At the PBE level, MnFeNi6 (P4/mmm) (+0.8% isotropic strain within the (001) plane) shows a net moment of 1.23 μB/atom. According to vdW-DF-cx, TaGe (P63/mmc) has a theoretical band gap of 0.00 eV. According to PET-OMat-S (machine-learned potential), CuO (P63mc) (remark: without LO-TO splitting) has a top optical phonon of 456 cm-1. In experiments on CuO (monoclinic (tenorite), C2/c), the highest zone-centre phonon is 625 cm⁻¹ (powder, 300 K, Raman spectroscopy). According to GFN1-xTB (tight binding), W4Se7Te (Pm) (+0.8% biaxial strain in the (001) plane) has a theoretical smallest direct gap of 1.359 eV.